Calculated properties

L12 TiIr3 (space group Pm-3m) by r2SCAN with the RPA's correction → average E_f of a set of vacancies after RPA correction 3.28 eV
CsRbGd2O4 (space group Pmmn) by hybrid DFT (HSE06) → theoretical Eg 4.7 eV
Ca2C3H3IBr3 (space group P-3) by hybrid DFT (HSE06) → theoretical Eg 2.9 eV
HfMn (space group Pm-3m) by DFT (r2SCAN) → ΔHf 0.0 eV/atom
LaAg16Ga8Al7Se32 (space group #81) by DFT (r2SCAN) → net magnetization 0.0 Bohr magnetons per atom
SrCu2Al2 (space group #139), (112) surface by DFT (r2SCAN) → surface formation energy 1.0 J/m²
Mg3Hg4Te3 (space group #218) by hybrid DFT (HSE06) → theoretical Eg^dir 1.04 eV, theoretical Eg^SOC 0.72 eV
NdZnAsO (space group #166) by DFT (r2SCAN) (remark: 4f levels left out) → theoretical Eg 0.7 eV [experiment: NdZnAsO (P4/nmm): optical gap = 1.9 eV (roughly, at an unstated temperature, by optical measurement)]
SnGeO3 (space group R-3) by r2SCAN+rVV10 → ΔHf -1.7 eV/atom
CoOs3Si4 (space group #229) by DFT (r2SCAN) → density ρ 12.50 g/cm³, energy above the convex hull of competing phases 131 meV per atom, cohesive energy 6.24 eV/atom, density of states at the Fermi level 0.27 per eV per atom
Sc7ZrV7O28(CO4) (space group #42) by hybrid DFT (HSE06) → ΔHf -2.9 eV/atom
TaNbCu2Al2 (space group #38) by DFT (r2SCAN) → net magnetization 0.0 Bohr magnetons per atom